Simulation summary

Mn(SO4)2 [P-1, triclinic] | HSE06 | computed least direct gap 2.72 eV
CsVO3 [Pbcm, orthorhombic], at the r²SCAN equilibrium geometry | G0W0@r2SCAN, plus r2SCAN's shift by spin-orbit coupling | computed least direct gap 5.48 eV
wurtzite ZnO, at the r²SCAN equilibrium geometry | evGW0 | computed least direct gap 3.51 eV; vs experimental value: band gap 3.37 eV (wurtzite)
Ag4CuF7 [P-1, triclinic] | r2SCAN+U | computed least direct gap 0.64 eV
La3SbO3 [C2/m, monoclinic] | GW (G0W0@r2SCAN) | computed least direct gap 1.72 eV | computed band gap with spin-orbit coupling 1.57 eV | computed least direct gap with spin-orbit coupling 1.71 eV
Ag2MoO4 [Fd-3m], on the r2SCAN structure | G0W0@HSE06 | computed least direct gap 4.46 eV; vs experimental value: optical gap 3.38 eV (the highest of five samples, the lowest being 3.30 eV, at an unstated temperature, by diffuse reflectance, on a powder)
Rb6CuF12 [R-3, rhombohedral] | r2SCAN | computed least direct gap 0.88 eV
Ag2MgO4 [I4_1/a, tetragonal] | GW (G0W0@r2SCAN) | computed least direct gap 2.09 eV | quasiparticle weight at valence top 0.67 | quasiparticle weight at conduction bottom 0.71 | computed band gap with spin-orbit coupling 2.07 eV | computed least direct gap with spin-orbit coupling 2.07 eV
Cu2CdSiS4 [I-42m] | GW (G0W0@r2SCAN) | computed least direct gap 2.31 eV | computed band gap with spin-orbit coupling 2.28 eV | computed least direct gap with spin-orbit coupling 2.28 eV; vs experimental value: Cu2CdSiS4 (orthorhombic, Pmn21): band gap 2.45 eV
BaV2O5(SeO3) [Pnma, orthorhombic], at the r²SCAN equilibrium geometry | G0W0@r2SCAN | computed least direct gap 3.45 eV; vs experimental value: band gap 2.13 eV (powder, UV-vis diffuse reflectance)
ZrRuIrGa [F-43m, cubic] | GW (G0W0@HSE06) | computed least direct gap 0.13 eV
Cu2HgSiSe2S2 [Fmm2, orthorhombic] | GW (G0W0@r2SCAN) | computed least direct gap 1.22 eV | computed band gap with spin-orbit coupling 1.22 eV | computed least direct gap with spin-orbit coupling 1.22 eV